HSE06 run on orthorhombic Zn3Ta2O8 (Cmce) finished: volume = 12 Å³ per atom; vs measured: Zn3Ta2O8 (C2/c): volume = 12.26 Å³/atom (diffraction)
HSE06 run on Cs2CoS2F (P-3m1), +1.5% uniaxial strain along [0001] finished: volume = 22 Å³ per atom
HSE06 run on monoclinic PbMgSnHgTe4 (P2/m) finished: volume = 30 Å³ per atom
rVV10 run on monoclinic PbZnBr2I2 (C2/m) finished: volume = 34 Å³ per atom
PBEsol run on triclinic ordered Mg0.2Cd0.2Hg0.6O (P1) finished: volume = 16 Å³ per atom
vdW-DF-C09 run on tetragonal SrCaSb (I4/mmm), at 8 GPa finished: volume = 28 Å³ per atom
r²SCAN run on tetragonal BaMnP (P4/nmm) (remark: doubtful) finished: volume = 26 Å³ per atom
Stillinger-Weber (force field) run on rhombohedral ordered HgS0.2Se0.2Te0.6 (R3m) finished: volume = 31 Å³ per atom
MS-PBEl run on rhombohedral ordered PbSnS1.5Se0.5 (R3m) finished: volume = 27 Å³ per atom
LDA run on Al3P2As (Imm2), -0.8% biaxial strain in the (001) plane finished: volume = 21 Å³ per atom
PET-OMAD-S (machine-learned potential) run on tetragonal LiBeP (P4/nmm) finished: volume = 13 Å³ per atom; vs measured: volume = 13.15 Å³/atom (diffraction)
SevenNet-l3i5+D3(BJ) (machine-learned potential) run on monoclinic Cs2Rb2AuI2Cl (P2/m) finished: volume = 47 Å³ per atom
AM05 run on orthorhombic CaLaRuCu (Amm2) finished: volume = 22 Å³ per atom
PET-MAD-S 1.6 (machine-learned potential) run on HgZn4S4Te (R3m) finished: volume = 22 Å³ per atom
LDA run on cubic NbIrCu4 (F-43m) finished: volume = 12 Å³ per atom
BLYP run on TaAl2 (Cmmm) finished: volume = 17 Å³ per atom
r²SCAN run on tetragonal K2CdPbO4 (I-42m) finished: volume = 20 Å³ per atom
PBEsol run on tetragonal BaZnGa3 (I-4m2) finished: volume = 21 Å³ per atom
LDA run on tetragonal GaMoO4F (P4/nmm), at 12 GPa finished: volume = 12 Å³ per atom
HISS run on tetragonal nickel monosilicide (I41/amd) finished: volume = 11 Å³ per atom; vs measured: NiSi (Pnma): volume = 12.10 Å³/atom (diffraction)
Stillinger-Weber (force field) run on hexagonal Cd2ZnS3 (P63mc) finished: volume = 23 Å³ per atom
PBEsol run on tetragonal Sc2MoZn (P4/mmm) finished: volume = 18 Å³ per atom
HSE06 run on L12-ordered CoPd3 finished: volume = 15 Å³ per atom
r²SCAN run on orthorhombic Sc2Ni2Pb (Immm) finished: volume = 18 Å³ per atom
PET-OMat-S (machine-learned potential) run on orthorhombic BaCaZnBi2 (Cmc21) finished: volume = 34 Å³ per atom
HSE06 run on monoclinic NbVB8 (C2/m) finished: volume = 8 Å³ per atom
HSE06 run on tetragonal BaAl2Te4 (I422) finished: volume = 36 Å³ per atom; vs measured: BaAl2Te4 (P4/nbm): volume = 34.77 Å³/atom (diffraction)
optB88-vdW run on α-tin (Fd-3m) finished: volume = 37 Å³ per atom; vs measured: volume = 34.19 Å³/atom (diffraction)
PET-OMAD-S (machine-learned potential) run on trigonal RbPbIrH6 (P3m1) finished: volume = 15 Å³ per atom
PET-MAD-S 1.6 (machine-learned potential) run on InAlPAs (R3m), -1% biaxial strain in the (0001) plane finished: volume = 24 Å³ per atom
PBEsol run on rhombohedral ordered RbTa0.5Nb0.5O3 (R3m) finished: volume = 13 Å³ per atom
HSE06+D3(BJ) run on Tl2Ga2S3Te (P3m1), at 1 GPa finished: volume = 25 Å³ per atom